Simulation summary

[B3LYP] CdIn2S4 (Fd-3m): ε_inf = 6.31; vs experiment: electronic permittivity 6.5
[vdW-DF2] A15 Nb3Au: magnetic moment = 0.00 μ_B/atom
[GGA-PBEsol] half-Heusler TiNiSb: formation energy from the elements = -0.54 eV per atom
[vdW-DF3-opt2] 1T-CrTe2 (P-3m1): volume = 25.1 Å^3/atom
[r2SCAN, at 300 K with vibrations] magnesite (magnesium carbonate): volume = 9.4 Å^3/atom; vs experiment: volume 9.32 Å³/atom (diffraction)
[HSE06 hybrid DFT] Pb2O3 (P21/c): calculated smallest direct band-gap energy E_g,dir = 2.28 eV
[r2SCAN meta-GGA] hexagonal FeGe (P6/mmm): unit-cell parameter a = 4.986 Å, lattice constant c = 4.087 Å; vs experiment: a = 4.983, c = 4.049 Å (B35 (CoSn-type) kagome, above CDW transition, single crystal, 150 K, synchrotron single-crystal XRD)
[r2SCANh] α-nickel monosulfide: formation energy from the elements = -0.71 eV per atom; vs experiment: formation enthalpy -92.8 kJ/mol (NiAs type, 298 K)
[B3LYP] NaCl-type rubidium bromide: shear modulus of a randomly oriented polycrystal = 6.49 GPa, aggregate Young's modulus = 16.4 GPa, polycrystalline Poisson's ratio ν = 0.264, C11 = 26.2 GPa, C12 = 4.3 GPa, C13 = 4.3 GPa; vs experiment: shear modulus 6.5 GPa (polycrystal, 298 K), Young's modulus 16.71 GPa (NaCl structure, polycrystal, 298 K, Voigt-Reuss-Hill average of single-crystal constants, from single-crystal elastic constants), Poisson's ratio 0.301 (rock salt, single crystal, 300 K, Hill average of measured single-crystal constants, ultrasonic pulse), C11 31.6 GPa (NaCl structure, 298 K, adiabatic), C12 4.672 GPa (300 K)
[revPBE] monoclinic Pb7O4(BO3)Br3 (C2/c) (remark: it relaxed far from the starting structure): formation energy from the elements = -1.24 eV per atom
[r2SCAN meta-GGA] orthorhombic BaY2ZnO5 (Pnma): volume = 13.8 Å^3/atom; vs experiment: volume 13.81 Å³/atom (diffraction)
[r2SCAN0] zircon-type erbium orthophosphate (remark: the highest polar mode's): zone-center TO phonon frequency = 1105 cm⁻¹
[RPBE] rock salt barium selenide: C33 = 67.9 GPa, C44 = 15.8 GPa, C66 = 15.8 GPa
[HSE06+D3] ceria (cerium dioxide): shear modulus of a randomly oriented polycrystal = 89.9 GPa, aggregate Young's modulus = 237 GPa, polycrystalline Poisson's ratio ν = 0.319, C11 = 417 GPa, C12 = 120 GPa, C13 = 120 GPa; vs experiment: shear modulus 82.7 GPa (cubic fluorite, ceramic, ultrasonic shear sound speed and XRD density), Young's modulus 215 GPa (polycrystal, nanoindentation), Poisson's ratio 0.311 (cubic), C11 403 GPa (fluorite, single crystal, 298 K), C12 105 GPa (fluorite, single crystal, 298 K)
[r2SCAN0] monoclinic K3Cr2P3S12 (P21/c) (remark: it relaxed far from the starting structure): Cr spin magnetic moment m_s = 2.84 Bohr magnetons
[r2SCANh] orthorhombic Ba3Tb2P4S16 (Pbcn): volume = 25.4 Å^3/atom; vs experiment: volume 24.74 Å³/atom (293 K, diffraction)
[OFR2] inverse Heusler Fe2CoSi: Fe spin magnetic moment m_s = 2.67 Bohr magnetons, Co spin magnetic moment m_s = 1.10 Bohr magnetons
[LAK] monoclinic potassium disilicate (Cc): unit-cell parameter a = 16.344 Å, lattice parameter b = 11.235 Å, lattice constant c = 9.920 Å, unit cell parameter beta = 116.02 °
[DFT-LDA] half-Heusler ErPdSb: shear modulus of a randomly oriented polycrystal = 53.7 GPa, aggregate Young's modulus = 139 GPa, polycrystalline Poisson's ratio ν = 0.293, C11 = 177 GPa, C12 = 79.5 GPa, C13 = 79.5 GPa; vs experiment: Young's modulus 123 GPa (half-Heusler, polycrystal, PEM)
[HSEsol] fluorite cadmium(II) fluoride: ε_inf = 2.56; vs experiment: electronic permittivity 2.4 (fluorite)
[RPBE] cubic YNiSb (F-43m): unit-cell parameter a = 6.420 Å; vs experiment: a = 6.312 Å (diffraction)
[r2SCAN+U] FeO (Fm-3m): C33 = 275 GPa, C44 = 81.9 GPa, C66 = 46.8 GPa; vs experiment: C44 45.9 GPa (cubic, single crystal, zero-pressure intercept of linear fit below 4.7 GPa, GHz ultrasonic interferometry)
[PBE+D3] LiFePO4 (Pnma) (remark: D3 may have made this false): volume = 10.4 Å^3/atom; vs experiment: volume 10.41 Å³/atom (diffraction)
[GGA-PBE] cubic GaMo4S8: volume = 18.2 Å^3/atom; vs experiment: volume 17.77 Å³/atom (diffraction)
[HSE06+D3] trigonal magnesium bismuthide: shear modulus of a randomly oriented polycrystal = 21.3 GPa, aggregate Young's modulus = 55.5 GPa, polycrystalline Poisson's ratio ν = 0.306, C11 = 78.2 GPa, C12 = 41.4 GPa, C13 = 25.5 GPa; vs experiment: shear modulus 13.4 GPa (resonant ultrasound spectroscopy), Young's modulus 36 GPa (by resonant ultrasound spectroscopy)
[GGA-PBE] rock-salt SrTe (Fm-3m): bulk modulus = 32 GPa; vs experiment: bulk modulus 40 GPa
[optB88-vdW] monoclinic Rb5Li6B11O22 (C2): volume = 12.4 Å^3/atom; vs experiment: volume 12.34 Å³/atom (153 K, diffraction)
[vdW-DF2] ilmenite ferrous titanate (R-3): volume = 11.1 Å^3/atom; vs experiment: volume 10.53 Å³/atom (diffraction)
[rev-vdW-DF2] Heusler Rh2CuSn (Fm-3m): volume = 14.7 Å^3/atom; vs experiment: volume 14.51 Å³/atom (diffraction)
[r2SCAN+rVV10] colquiriite lithium calcium aluminum fluoride: binding energy per atom relative to free atoms = 5.33 eV per atom
[r2SCANh] α-tin monoselenide: calculated electronic band gap = 1.45 eV; vs experiment: band gap 0.9 eV (approximate)
[r2SCANh] tetragonal barium peroxide (remark: of the electrons alone, at long wavelengths): optical refractive index = 1.80, n_max − n_min = 0.0716; vs experiment: refractive index 1.85 (at 589 nm, greatest principal value)